Computed values

AgCuSe (silver copper selenide) in P4/nmm | LDA (VWN) (remark: doubtful) | density of states N(E) averaged over approximately EF ± 0.2 eV: 0.108 states/eV per atom
iron iridium phosphide FeIrP in Amm2, -3% biaxial strain in the (001) plane | DFT-PBE | largest Ir–ligand distance in the first coordination shell: 3.177 Å | εzz (z normal to the (001) plane): 4.243 %
ordered CoNiSi0.5Ge1.5 in Pm | DFT-PBE | formation energy per atom: -0.28 eV atom⁻¹
rutile-type zirconium(IV) oxide, +2.4% biaxial strain in the (001) plane | rigid-ion Morse (force field) | cell volume per atom: 13.2 Å^3/atom [lab value: unstrained ZrO2 (P21/c): volume 11.73 Å³/atom (298 K, diffraction)]
VOBr (vanadium(III) oxide bromide), two-dimensional crystal | optB86b-vdW+U (remark: doubtful: the run may have ended in a false, metastable or unconverged electronic or spin state) | work function: 5.69 eV
CeLaRu4 intermetallic in F-43m | DFT-PBEsol | cell volume per atom: 17.7 Å^3/atom
GeSi2N4 in P2_1/m, +1% biaxial strain in the (100) plane | PBE0@PBE | theoretical minimum vertical band gap: 5.735 eV
zinc-blende ZnS | HSE06@PBE | theoretical band-gap energy: 3.15 eV [lab value: band gap 3.7 eV (zinc blende)]
HfSnS4 in Cmmm, at 1 GPa | DFT-PBEsol | theoretical band-gap energy: 0.00 eV
PbFe2SnO6 in R3 | PBE+U | highest spin magnetic moment among all atomic sites: 4.143 Bohr magnetons
NiCu intermetallic in Fdd2 | DFT-PBE (remark: doubtful: it includes the strain energy of another functional's geometry) | energy relative to the P-6m2 ordering: 14.76 meV/atom
OsK2Cl5Br in I4mm, +1.5% biaxial strain in the (001) plane | SevenNet-l3i5 (machine-learned potential) | cell volume per atom: 29.1 Å^3/atom
GdN in Fm-3m, at 4 GPa | DFT-r2SCAN | cell volume per atom: 15.0 Å^3/atom [lab value: GdN (Fm-3m) at ambient pressure: volume 15.62 Å³/atom (diffraction)]
Mg3P2 (trimagnesium diphosphide) in Pn-3m, +0.75% biaxial strain in the (111) plane | SevenNet-0 (machine-learned potential) | cell volume per atom: 22.4 Å^3/atom [lab value: unstrained Mg3P2 (Pn-3m): volume 20.75 Å³/atom (diffraction)]
lanthanum cobalt zirconium oxide La2CoZrO6 in Fm-3m | BLYP (remark: not the ground state) | theoretical band-gap energy: 0.00 eV
ilmenite-type calcium metastannate, at 9 GPa | DFT-PBEsol (remark: doubtful) | orientationally averaged effective hole mass (harmonic average): 1.937 m0
Pt5NiGe3Si in Amm2, -2% uniaxial strain along [100] | MACE-MPA-0 (machine-learned potential) | cell volume per atom: 15.6 Å^3/atom
ReO3-type tungstia, -0.8% biaxial strain in the (110) plane | GW (G0W0@PBE) | theoretical minimum vertical band gap: 2.304 eV [lab value: unstrained WO3 (P21/c): smallest direct gap 3.5 eV (direct optical gap, photoelectrochemical)]
InN in F-43m | PET-OMAD-S (machine-learned potential) | cell volume per atom: 15.5 Å^3/atom [lab value: InN (P63mc): volume 15.39 Å³/atom (diffraction)]
Hf2NbGeO8 in C2/m | DFT-PBE | formation energy per atom: -2.59 eV atom⁻¹
Au4Ag5Sn3 intermetallic in P3m1, +2.4% biaxial strain in the (0001) plane | DFT-PBEsol | theoretical band-gap energy: 0.00 eV
Pb3C2Ge in P3m1 | DFT-PBE | cell volume per atom: 23.2 Å^3/atom
Mg2ZrTiO6 in Amm2 | DFT-PBE | me*: 0.53 m0
KNaTa2O6 in P4/mmm | DFT-PBE | theoretical minimum vertical band gap: 2.337 eV
molybdenum vanadium oxide MoV3O8 in C2/m | TPSS | net spin moment: 0.41 μB per atom
LiSrGaP2 in I-4m2, +1% uniaxial strain along [110] | DFT-PBEsol (remark: without LO-TO splitting) | highest-frequency Γ mode without LO–TO splitting: 446 cm^-1
cadmium manganese oxide Cd3MnO4 in Pm-3m, -4.5% uniaxial strain along [001] | DFT-PBEsol | cell volume per atom: 12.4 Å^3/atom
ordered CoNiGe0.5Si1.5 in Pm, on the lattice of Pt2Ni2GeSi3 | AM05 | theoretical band-gap energy: 0.00 eV
ZrTe2 (zirconium(IV) telluride) in P6_3/mmc | PBE+D3(BJ) | crystallographic density Dx: 6.503 g/cm3 | ⟨dNN⟩: 2.905 Å | lattice parameter along the a axis: 3.863 Å | lattice parameter c: 13.69 Å | shortest interatomic distance involving Zr: 2.905 Å [lab value: ZrTe2 (P-3m1): density 6.38 g/cm³]
tantalum ruthenium boride Ta3Ru5B2 in P4/mbm | PET-MAD-S 1.6 (machine-learned potential) | cell volume per atom: 13.2 Å^3/atom
CuAsF4 in Cmmm | DFT-PBEsol | crystallographic density Dx: 4.439 g/cm3 | ⟨dNN⟩: 2.083 Å | lattice parameter along the a axis: 6.749 Å | lattice parameter b: 7.139 Å | lattice parameter c: 3.329 Å | ⟨dNN⟩ (Cu site, 6-fold coordination): 2.169 Å
sodium potassium telluride Na2KTe3 in P-62m | DFT-PBE | cell volume per atom: 36.4 Å^3/atom